crystal & symmetry & system & method & remark & result & experimental value \\
\hline
NbTaLi2O6 & R-3 & - & HSE06@PBE & - & computed energy gap 4.7 eV & - \\
HfSO5 & Pnma & - & DFT-PBE & - & ρ 4.253 g/cc; average nearest-neighbour interatomic distance 1.609 angstrom; unit-cell edge length a 11.68 angstrom; unit cell dimension b 5.570 angstrom; lattice constant c 6.973 angstrom; avg. NN distance at the Hf site (6 neighbors) 2.096 angstrom & - \\
ordered Hf0.5Ti0.5O2 & P-4m2 & using the HfSnO4 cell parameters & DFT-PBE & - & average nearest-neighbour interatomic distance 2.011 angstrom; avg. NN distance at the Ti site (4 neighbors) 1.987 angstrom & - \\
InCuO & Cmme & at 10 GPa & DFT-PBEsol & - & V/N 14 Å^3/atom & - \\
Cr3Si-type PtV3 & - & uniaxial strain ε = +3% along [001] & MEAM (force field) & - & V/N 14 Å^3/atom & unstrained PtV3 (Pm-3n): volume = 13.95 Å³/atom (diffraction) \\
Ge3Si & P-4m2 & -1.5% uniaxial strain along [100] & DFT-PBE & - & total energy per atom referenced to zero strain 2.136 meV/atom; applied uniaxial stress (σ > 0 for tension) -1.984 GPa & - \\
Hf2Zr & P-3m1 & at 1 GPa & DFT-PBE & - & DOS near E_F (about ±0.2 eV) 0.849 states/eV per atom & - \\
CuLiFBr & R3m & - & DFT-PBE & - & ρ 3.860 g/cc; average nearest-neighbour interatomic distance 2.179 angstrom; unit-cell edge length a 3.702 angstrom; lattice constant c 18.42 angstrom; avg. NN distance at the F site (4 neighbors) 2.135 angstrom & - \\
FeCl2 & P42/mnm & -2.4% biaxial strain in the (001) plane & DFT-PBE & not the ground state & V/N 21 Å^3/atom & unstrained FeCl2 (R-3m): volume = 21.91 Å³/atom (diffraction) \\
TaPbSbO6 & F-43m & - & HSE03 & - & computed energy gap 4.2 eV & - \\
rutile HfO2 & - & - & DFT-PBEsol & - & elastic stiffness constant C44 106.1 GPa; isotropic Poisson ratio (VRH) 0.298 & HfO2 (phase not stated): Poisson's ratio = 0.2 \\
Ta3CN2 & C2/m & uniaxial strain ε = -1% along [100] & PET-OMAD-S (machine-learned potential) & - & total energy per atom referenced to zero strain 1.399 meV/atom; applied uniaxial stress (σ > 0 for tension) -4.218 GPa & - \\
Ca3SeTe2 & P-6m2 & - & TASK & - & electron band mass 0.52 m_0 & - \\
CuCaP & P-62m & - & DFT-PBEsol & - & compression modulus 85 GPa & - \\
InAlO3 & R3c & on the lattice of InGaO3 & DFT-PBEsol & - & average nearest-neighbour interatomic distance 1.977 angstrom; avg. NN distance at the Al site (6 neighbors) 2.000 angstrom & - \\
AlGa2InO6 & R3 & under biaxial strain of -0.5% in the (0001) plane & MACE-MPA-0 (machine-learned potential) & - & total energy per atom referenced to zero strain 0.640 meV/atom; average in-plane stress (tensile positive) -2.037 GPa & - \\
PtTeSe & P3m1 & - & DFT (LDA) & - & DOS near E_F (about ±0.2 eV) 0.349 states/eV per atom; mean Fermi speed 5.091 10⁵ m/s & - \\
GaTe & - & free-standing 2D crystal, using the GaSe cell parameters & DFT-PBEsol & - & electron affinity χ 3.7 eV & - \\
Au2GeCO & Amm2 & - & LAK & doubtful: it includes the strain energy of another functional's geometry & formation energy 0.5 eV atom⁻¹ & - \\
rock-salt InN & - & under biaxial strain of +1.5% in the (001) plane & GFN1-xTB (tight binding) & without LO-TO splitting & highest optical phonon frequency at Γ 274 1/cm & InN (F-43m): highest zone-centre phonon = 457 cm⁻¹ (film, Raman scattering) \\
AgLi & Pm-3m & using the MgAg cell parameters & PBE+SOC & doubtful & mean Fermi speed 9.042 10⁵ m/s & - \\
alpha-quartz SiO2 & P3221 & - & DFT-PBE & doubtful: it includes the strain energy of another functional's geometry & ΔE relative to I-4m2 -32.75 meV/atom & - \\
ordered Mg0.25Cd0.75O & P3m1 & - & DFT-r2SCAN & - & ρ 5.758 g/cc; average nearest-neighbour interatomic distance 2.111 angstrom; unit-cell edge length a 3.513 angstrom; lattice constant c 11.48 angstrom; avg. NN distance at the Cd site (4 neighbors) 2.189 angstrom & - \\
Hf3SiO8 & Immm & under biaxial strain of -2.25% in the (100) plane & DFT-PBEsol & - & V/N 11 Å^3/atom & - \\
MgZn2-type Zn2Ti & - & under biaxial strain of +1.5% in the (0001) plane & DFT-PBEsol & doubtful & DOS near E_F (about ±0.4 eV) 1.103 states/eV per atom & - \\
InLaO3 & R-3c & uniaxial strain ε = -1% along [0001] & DFT-PBEsol & - & average transverse strain 0.226 % & - \\
Mg2GeSiO6 & R3 & - & r²SCAN+rVV10 & - & computed energy gap 5.5 eV & - \\
Al5Ga5C6N2 & P3m1 & - & vdW-DF-cx & - & computed energy gap 0.7 eV & - \\
ZnHgSTe & R3m & at p = 4 GPa & Stillinger-Weber (force field) & without LO-TO splitting & highest optical phonon frequency at Γ 418 1/cm & - \\
ScGaO3 & R32 & - & DFT-r2SCAN & - & formation energy -2.9 eV atom⁻¹ & - \\
rhombohedral BiFeO3 & R3c & +3.6% biaxial strain in the (0001) plane & WC & - & directionally averaged hole effective mass (harmonic mean) 3.660 m_0; maximum atom-resolved spin moment 3.601 Bohr magnetons & unstrained BiFeO3 (R3c): ordered moment = 3.75 μB (for Fe) \\
ZrO2 & P42/nmc & - & DFT-PBE & - & ΔE relative to P21/c 36.56 meV/atom & - \\